{"compound": "Cu3Au-type MnPd3", "method": "DFT (PBEsol)", "lowest optical phonon at the zone centre (negative if imaginary) [cm⁻¹]": 147.4}
{"compound": "rhombohedral BaNiF6 (barium hexafluoronickelate(IV))", "space_group": "R-3m, rhombohedral", "system": "-1% uniaxial strain along [1-100]", "method": "SevenNet-0+D3(BJ) (machine-learned potential)", "volume [Å³ per atom]": 14}
{"compound": "tetragonal Zr2Mg", "space_group": "I4/mmm, tetragonal", "method": "HSE06 hybrid DFT", "remark": "without LO-TO splitting", "highest zone-center phonon [cm⁻¹]": 218}
{"compound": "tetragonal VPd7", "space_group": "I4/mmm, tetragonal", "method": "rVV10", "remark": "doubtful: it includes the strain energy of another functional's geometry", "formation energy [eV per atom]": -0.1}
{"compound": "InBPSb", "space_group": "R3m", "system": "-1% uniaxial strain along [0001]", "method": "PBEsol+D3", "calculated band gap [eV]": 0.5}
{"compound": "orthorhombic YMgAl", "space_group": "Imma, orthorhombic", "method": "AM05", "calculated band gap [eV]": 0.0}
{"compound": "cubic GaVO4 (gallium orthovanadate)", "space_group": "F-43m, cubic", "method": "PET-OMat-S+D3(BJ) (machine-learned potential)", "remark": "without LO-TO splitting", "highest zone-center phonon [cm⁻¹]": 1000}
{"compound": "monoclinic RbTaSCl4", "space_group": "C2, monoclinic", "system": "+1% biaxial strain in the (010) plane", "method": "DFT (PBEsol)", "lattice constant a [Å]": 11.73, "lattice constant b [Å]": 5.066, "lattice constant c [Å]": 7.097, "density [g/cm³]": 3.736, "mean distance to the nearest neighbour [Å]": 2.460, "shortest distance from Cl to its first shell of neighbours [Å]": 2.361}
{"compound": "tetragonal V2Sn", "space_group": "I4/mmm, tetragonal", "system": "at 9 GPa", "method": "PBEsol+DMFT", "largest lasting moment of a d shell in the paramagnet [μB]": 0.207, "largest instantaneous moment of a d shell [μB]": 1.902, "mass enhancement of the quasiparticles": 1.320}
{"compound": "rhombohedral In7PAs6", "space_group": "R3m, rhombohedral", "system": "-1% uniaxial strain along [11-20]", "method": "HSE06 hybrid DFT", "volume [Å³ per atom]": 28}
{"compound": "monoclinic Ba2Cu2HfSe5", "space_group": "C2/m, monoclinic", "method": "r2SCAN meta-GGA", "remark": "doubtful: the gap is so narrow that the bands may be inverted", "hole mass (harmonic mean over directions) [m_e]": 0.467}
{"compound": "monoclinic Li2Ba2ZrS5", "space_group": "C2/m, monoclinic", "system": "+1% biaxial strain in the (001) plane", "method": "GW (G0W0 from r²SCAN)", "calculated band gap [eV]": 2.3}
{"compound": "rhombohedral CaS2O6", "space_group": "R3, rhombohedral", "method": "rVV10", "electron effective mass [electron masses]": 1.25}
{"compound": "triclinic Bi3SbS4Br4", "space_group": "P1, triclinic", "system": "-1.2% biaxial strain in the (100) plane", "method": "B1WC", "calculated band gap [eV]": 2.2}
{"compound": "Ag", "space_group": "Fm-3m", "system": "+3% biaxial strain in the (111) plane", "method": "DFT (PBEsol)", "calculated band gap [eV]": 0.0, "observed": "unstrained Ag (Fm-3m): band gap 0 eV (a metal, no gap)"}
{"compound": "orthorhombic InP (indium(III) phosphide)", "space_group": "Cmc2_1, orthorhombic", "method": "r²SCANh", "volume [Å³ per atom]": 26, "observed": "InP (F-43m): volume 25.03 Å³/atom (diffraction)"}